Calculated properties

* delafossite AgInO₂ (space group R3̄m), uniaxial strain ε = -1% along [112̄0]: r²SCANh computed minimum vertical band gap 2.376 eV; vs lab value: unstrained AgInO2 (3-layer polytype, R-3m): smallest direct gap = 3.0 eV (powder, diffuse reflectance)
* Bi₂S₂Se (space group R3m): DFT-LDA (remark: doubtful: the gap is so narrow that the bands may be inverted) electron effective mass m* 0.24 m_0